[PBEsol] Li2Sn2C3 (R3m), +0.8% biaxial strain in the (0001) plane: out-of-plane strain normal to (0001) = -0.403 %
[LDA] MgAgCsSe2 (P-4m2): average electron effective mass = 0.11 m_e
[CHGNet 0.3.0+D3(BJ) (machine-learned potential)] ZnSiN2 (R3m), at 15 GPa: mean atomic volume = 9.8 Å³ per atom
[PBEsol] ordered Ta0.5Nb0.5P (Imm2): total energy with respect to the C2-ordered phase = -0.360 meV atom⁻¹
[r²SCAN] Cd5S2SeTe2 (R3m), -0.75% uniaxial strain along [0001] (remark: without LO-TO splitting): maximum zone-center phonon frequency (no LO-TO splitting) = 285 cm⁻¹
[PBEsol] PbMnSTe (R3m) (remark: not the ground state): maximum site-projected spin moment = 4.212 μ_B
[LDA] h-boron nitride (P63/mmc), +0.8% uniaxial strain along [11-20]: mean atomic volume = 8.8 Å³ per atom [observed: unstrained BN (P63/mmc): volume 9.04 Å³/atom (diffraction)]
[HSE03] ordered GeZr0.5Ti0.5O3 (Pmm2): calculated smallest valence-to-conduction band gap at the same k-point = 2.997 eV
[PBE] IrPt3Si4 (Pm), +1.5% biaxial strain in the (001) plane: longest Pt–X distance (X = first-shell neighbor) = 2.959 Å, out-of-plane strain normal to (001) = -1.303 %
[PBE] L12 AuCu3 (Pm-3m): mean atomic volume = 13.5 Å³ per atom [observed: volume 13.08 Å³/atom (diffraction)]
[optB86b-vdW] SnAlMo2Ti4 (R-3m): mean atomic volume = 16.3 Å³ per atom
[r²SCAN] rock-salt hafnium(IV) carbide (Fm-3m): mean atomic volume = 12.4 Å³ per atom
[r²SCAN] face-centered cubic palladium: c44 = 64.83 GPa, Poisson's ratio νH in the Hill approximation = 0.393, speed of sound (longitudinal, polycrystalline) = 4.517 km/s, transverse sound velocity vt of the polycrystalline aggregate = 1.900 km/s, Debye temperature (elastic) = 259.8 K [observed: C44 71.37 GPa (single crystal, 293 K, ultrasonic), Poisson's ratio 0.39 (296 K, annealed), longitudinal speed of sound 4.57 km/s (ultrasonic), transverse speed of sound 1932 m/s (polycrystal, 293 K), Debye temperature 275 K (fcc, calorimetric, approximate)]
[PET-OMat-S (machine-learned potential)] 4H-carborundum (P63mc), +1% biaxial strain in the (0001) plane: lowest q = 0 optical phonon frequency ν_opt (minus sign if imaginary) = 191.9 cm⁻¹
[r²SCAN] InAl2N3 (P3m1): lowest q = 0 optical phonon frequency ν_opt (minus sign if imaginary) = 111.6 cm⁻¹, average high-frequency dielectric constant = 5.166
[PBEsol] SnHfSr2O6 (P4/mmm), at 5 GPa: average electron effective mass = 0.32 m_e
[r²SCAN] MoRe3O12 (Im-3m) (remark: doubtful): electronic DOS in a window of about ±0.4 eV centered on the Fermi energy = 0.198 states/eV per atom
[PBEsol] ordered W0.5Mo0.5S2, two-dimensional (2D) nanosheet, -1% uniaxial strain in its plane, at right angles to a shortest lattice vector: EA = 4.01 eV
[SevenNet-0 (machine-learned potential)] AgLiO (R3m): ΔHf = -0.84 eV/atom
[r²SCAN] ordered Mg0.5Zn0.5O (Cm), +2% biaxial strain in the (100) plane: mean atomic volume = 12.0 Å³ per atom
[PET-OMat-S (machine-learned potential)] MgOsYLu (F-43m), -0.8% uniaxial strain along [110]: mean atomic volume = 21.5 Å³ per atom
[HSE06@PBE] GaAl2Sb2As (Imm2): calculated smallest valence-to-conduction band gap at the same k-point = 1.091 eV
[PBEsol] alpha-aluminum(III) oxide: calculated smallest valence-to-conduction band gap at the same k-point = 6.035 eV [observed: band gap 8.7 eV (α, single crystal)]
[HSE06@PBE] BiSbTe3, sheet, +6% biaxial strain in its plane (remark: doubtful): ionisation energy = 5.62 eV